First-principles data

| Crystal | Symmetry | System | Method | Remark | Result | measured |
|---|---|---|---|---|---|---|
| TiWS2Se2 | P-3m1, #164 | - | PBEsol+DMFT | - | long-time d-shell moment in the paramagnet (maximum over sites) 0.081 Bohr magnetons; largest instantaneous d-shell magnetic moment 1.484 Bohr magnetons; quasiparticle mass enhancement factor m*/mb 1.087 | - |
| In2TeS4 | C2/m, #12 | - | HSE06+D3 | - | calculated Eg 1.73 eV | - |
| orthorhombic BaCu2Se2 | - | biaxial ε∥ = +3%, (001) plane | M06-HF | - | calculated Eg 7.05 eV | unstrained BaCu2Se2 (Pnma): band gap = 1.63 eV (diffuse reflectance) |
| H4GeNBr3 | R3, #146 | - | SevenNet-0+D3(BJ) (machine-learned potential) | - | formation energy per atom -0.73 eV per atom | - |
| Ti3RuCoCu | P4mm, #99 | - | rev-vdW-DF2 | - | calculated Eg 0.00 eV | - |
| Ta6W5Nb | Immm | - | DFT-PBEsol | - | average volume per atom 16.7 Å^3/atom | - |
| Zr3HfSe2Te6 | P2/m | - | hybrid DFT (HSE06) | doubtful: it includes the strain energy of another functional's geometry | formation energy per atom -1.17 eV per atom | - |
| In2Se5 | Cc, #9 | uniaxially strained by -2% along [100] | r2SCAN+D3(BJ) | - | first-shell In bond distance (max.) 2.737 Å; mean ε_trans 0.497 % | - |
| ZrPd5Zn | P4/mmm, #123 | - | MACE-MPA-0 (machine-learned potential) | - | modulus of rigidity (Hill average) 49.40 GPa; E_Hill 132.3 GPa; C11 199.8 GPa; C12 115.5 GPa; C13 113.0 GPa; C33 158.8 GPa | - |
| ScNiGa5 | P4/mmm, #123 | - | DFT-PBEsol | - | average volume per atom 15.7 Å^3/atom | - |
| Ti4CrN4 | I4/m | - | DFT (r2SCAN) | - | average volume per atom 10.2 Å^3/atom | - |
| cesium magnesium fluoride | Pm-3m, #221 | I4/mcm symmetry prior to optimization | DFT (r2SCAN) | - | formation energy per atom -3.46 eV per atom | - |
| C6H14N4O6 | P21/c, #14 | biaxial ε∥ = +1.5%, (100) plane | r2SCAN+D4 | - | calculated direct band gap 3.571 eV | - |
| Li5PO5 | C2/m, #12 | - | DFT (LDA) | - | average volume per atom 7.8 Å^3/atom | - |
| YTiF6 | Fm-3m | -1% biaxial strain in the (110) plane | DFT-PBEsol | - | calculated Eg 0.00 eV | - |
| BaCu2P2 | P4/nmm | +1.5% biaxial strain in the (001) plane | DFT-PBEsol | - | average volume per atom 17.8 Å^3/atom | - |